Calculated properties

Rb2Pt3S4 [Fmmm]; WC; calculated energy gap 1.34 eV
Pu$_{2}$SOBr$_{2}$ [P$\bar{4}$m2]; SevenNet-l3i5 (machine-learned potential); ΔH$_{f}$ -1.75 eV atom⁻¹
rhombohedral Lu$_{6}$MoO$_{12}$ [R$\bar{3}$]; MS-B86bl (remark: doubtful); electron effective mass m* 2.65 m0
Sc$_{3}$Co$_{2}$Al$_{4}$ [P$\bar{6}$], NM calculation; GGA-PBEsol; N(E) within ~0.2 eV of E$_{F}$ 0.755 states/eV per atom; energy relative to the ferromagnetically initialized state 12.53 meV per Co atom
C$_{14}$H$_{12}$F$_{12}$I$_{2}$N$_{2}$ [P$\bar{1}$], at 4 gigapascals; HSE06+D3(BJ); average volume per atom 9.8 Å3/atom; vs expt.: C14H12F12I2N2 (P-1) at ambient pressure: volume 12.08 Å³/atom (90 K, diffraction)
RuBi2 [Fm-3m]; vdW-DF3-opt1; N(E) within ~0.2 eV of E$_{F}$ 0.717 states/eV per atom; ⟨v$_{F}$⟩ 5.543 10⁵ m/s; ΔE relative to C2/m 113.3 meV/atom
krypton [Im$\bar{3}$m], at 4 gigapascals; HSE06+D3; calculated minimum vertical band gap 8.994 eV; vs expt.: Kr (solid, Fm-3m) at ambient pressure: band gap 11.6 eV (single crystal)
ZnP2 [R3m], +1% biaxial strain in the (11-20) plane, other dimensions held; r²SCAN; average nearest-neighbor distance ⟨d$_{NN}$⟩ 2.434 angstrom; shortest Zn–neighbor distance in the first coordination shell 2.620 angstrom; distance from Zn to its farthest first-shell neighbor 2.716 angstrom